MS0 run on perovskite barium metastannate, Co-on-Sn substitution, 1 in 8 (remark: doubtful) finished: theoretical widest gap in the density of states around E_F = 1.860 eV; vs experiment: undoped BaSnO3 (perovskite, Pm-3m): band gap 3.1 eV
DFT-HSE06 run on lead aluminum bismuth oxide Pb₂AlBiO₆ in Fm3̄m, No. 225 finished: formation energy per atom = -1.4 eV/atom
DFT-PBEsol run on thallium copper bismuth chloride TlCuBiCl₆ in C2, No. 5, (100) slab, 3.5 Å film finished: E_vac − E_CBM = 5.8 eV
DFT-r2SCAN run on Pt7Ni2 in P-31m, (11-20) surface, 4.7 Å film finished: magnetic moment = 0.3 μB per atom
DFT-r2SCAN run on Cs₂AgAuCl₂Br₄(100) in I4/mmm, No. 139, 7.5 Å film finished: E_vac − E_CBM = 5.1 eV
DFT-HSE06 run on Ca-Zn-Ga compound CaZnGa₃ in I4̄m2, No. 119, (100) slab, 6.2 Å film (remark: doubtful) finished: N(E) within ~0.2 eV of E_F = 0.406 states/eV per atom
DFT-PBEsol run on Hf3ZrTi4Al6 in Imm2 finished: N(E) within ~0.4 eV of E_F = 0.622 states/eV per atom, mixing energy relative to Hf₂Ti₂Al₃ and Zr₂Ti₂Al₃ in the P6/mmm structure = 0.213 meV atom⁻¹
SevenNet-l3i5 (machine-learned potential) run on Ba-Sr-Pd compound Ba₆Sr₂Pd in Fm3̄m, No. 225 finished: shear modulus (VRH average) = 11.43 GPa, Hill-averaged Young's modulus = 30.06 GPa, elastic modulus C11 = 38.16 GPa, elastic modulus C12 = 21.50 GPa, elastic modulus C44 = 14.13 GPa, Poisson's ratio (Voigt–Reuss–Hill average) = 0.315
DFT-PBEsol run on Co2Pt4Ni3 in C2/m, (001) surface, 12.8 Å film finished: WF = 5.3 eV
r2SCAN+SOC run on Ta-Ag compound Ta₃Ag₂ in I4/mmm, No. 139, (110) slab, 7.1 Å film finished: theoretical band gap = 0.0 eV
rVV10 run on tin mercury selenide SnHgSe₂ in R3m, No. 160, 2D sheet, 2 layers finished: energy of cleavage = 0.4 J m-2
DD-RSH-CAM run on BPSe₄ in I4̄, No. 82, neutral native P interstitial, 30-atom cell (remark: doubtful: the run may have ended in a false, metastable or unconverged electronic or spin state) finished: theoretical widest gap in the density of states around E_F = 1.415 eV, theoretical energy of the lowest unoccupied state relative to the highest occupied state = 0.000 eV, total magnetic moment per cell = 0.000 Bohr magnetons, maximum site-projected spin moment = 0.000 Bohr magnetons
DFT-r2SCAN run on cobalt nickel indium antimonide CoNi₂InSb in P6̄m2, No. 187, Cd-on-In substitution, 1 in 6 (remark: doubtful: it includes the strain energy of another functional's geometry) finished: substitutional energy = 0.8 eV
DFT-HSE06 run on radium beryllium phosphide RaBe₂P₂ in I4/mmm, No. 139, (100) slab, 7.5 Å film finished: E_vac − E_CBM = 3.6 eV
DFT-PBEsol run on hafnium zirconium carbide Hf₄Zr₂C₅ in R3̄m, No. 166, Sc-on-Hf substitution (site 1 of 2), 1 in 12 finished: N(E) within ~0.4 eV of E_F = 0.338 states/eV per atom
rev-vdW-DF2 run on Ta-Ti-Mo-Al compound TaTiMo₂Al₁₂ in I4/mmm, No. 139, neutral Ta antisite on the Mo site, 32-atom cell finished: N(E) within ~0.4 eV of E_F = 0.300 states/eV per atom
DFT-HSE06 run on ordered GeS₀.₅Se₀.₅ in Cm, No. 8, neutral Ge monovacancy (site 7 of 8), 48-atom cell finished: theoretical widest gap in the density of states around E_F = 0.346 eV, theoretical energy of the lowest unoccupied state relative to the highest occupied state = 0.000 eV; vs experiment: undoped GeS0.5Se0.5 (alloy, Pnma): band gap 1.38 eV (polarised absorption and photoreflectance)
PET-OMAD-S (machine-learned potential) run on Ir-Ga-Al compound IrGaAl₄ in I4₁/amd, No. 141 finished: elastic modulus C44 = 52.92 GPa, Poisson's ratio (Voigt–Reuss–Hill average) = 0.288, longitudinal sound velocity v_l (polycrystalline) = 5.086 km s⁻¹, speed of sound (shear waves, polycrystal) = 2.773 km s⁻¹, Debye temperature (elastic) = 355.0 K
DFT-r2SCAN run on BaCaCdPAs(110) in Cmc2₁, No. 36, 12.7 Å film finished: E_vac − E_CBM = 1.9 eV
r2SCAN+D3(BJ) run on Ga₆PSb₅ in P3m1, No. 156, neutral native Sb interstitial, 36-atom cell, from the pure elements finished: formation energy = 1.8 eV
DFT-HSE06 run on strontium palladium zinc silicide Sr₂Pd₃ZnSi₄ in P4̄m2, No. 115, As-on-Si substitution (site 2 of 3), 12.5% As finished: N(E) within ~0.4 eV of E_F = 0.348 states/eV per atom
DFT-r2SCAN run on Y-Sc-Ag-Cu compound YScAgCu in P4mm, No. 99, (110) slab, 7.2 Å film finished: WF = 3.3 eV
v2-sregTM run on potassium magnesium antimonide KMg₄Sb₃ in P4/mmm, No. 123, neutral Sb monovacancy (8-fold site), 32-atom cell (remark: doubtful) finished: total magnetic moment per cell = 0.494 Bohr magnetons, maximum site-projected spin moment = 0.007 Bohr magnetons
HSE12s run on Mg-Zr-Co compound MgZrCo in Cmcm, No. 63, neutral Zr monovacancy, 36-atom cell (remark: doubtful) finished: total magnetic moment per cell = 12.43 Bohr magnetons
rev-vdW-DF2 run on titanium niobium nitride TiNb₂N₃ in P6̄m2, No. 187, (112̄0) slab, 8.7 Å film (remark: doubtful: it includes the strain energy of another functional's geometry) finished: surface energy = 3.1 J m-2
PET-MAD-S 1.6 (machine-learned potential) run on Cu-In compound CuIn₃ in P2₁/m, No. 11, (010) slab, 15.8 Å film (remark: doubtful) finished: surface energy = 0.6 J m-2
CHGNet 0.3.0 (machine-learned potential) run on zinc cadmium oxide Zn₂CdO₃ in Cmc2₁, No. 36 finished: shear modulus (VRH average) = 27.31 GPa, Hill-averaged Young's modulus = 75.74 GPa, mixing energy relative to ZnO and CdO in the P63mc structure = 2.738 meV atom⁻¹, Poisson's ratio (Voigt–Reuss–Hill average) = 0.387, longitudinal sound velocity v_l (polycrystalline) = 5.022 km s⁻¹, speed of sound (shear waves, polycrystal) = 2.160 km s⁻¹
DFT-HSE06 run on magnesium titanium indium sulfide Mg₂TiIn₃S₈ in R3̄m, No. 166, neutral Mg monovacancy, 28-atom cell finished: theoretical widest gap in the density of states around E_F = 1.913 eV, theoretical energy of the lowest unoccupied state relative to the highest occupied state = 1.913 eV, total magnetic moment per cell = 0.000 Bohr magnetons, maximum site-projected spin moment = 0.000 Bohr magnetons
r2SCAN+rVV10 run on Sr2PbO4-type manganese(II) orthogermanate(010), 13.9 Å film (remark: not the ground state) finished: surface energy = 1.4 J m-2
MACE-MPA-0 (machine-learned potential) run on Mn5Si3-type Zr5Si3 in P63/mcm, Cd substituting for Si, 1 in 12 finished: substitutional energy = 2.6 eV
DFT-PBEsol run on Y-Al-Co-Ir compound Y₂AlCoIr₂ in C2/m, No. 12 finished: N(E) within ~0.4 eV of E_F = 0.870 states/eV per atom, mixing energy relative to Y₂AlCo₃ and Y₂AlIr₃ in the R3̄m structure = -25.91 meV atom⁻¹
DFT-HSE06 run on ordered Hf₀.₅Zr₀.₅CuSn₂ in P4mm, No. 99, Sc-on-Zr substitution, 1 in 4 finished: N(E) within ~0.4 eV of E_F = 0.350 states/eV per atom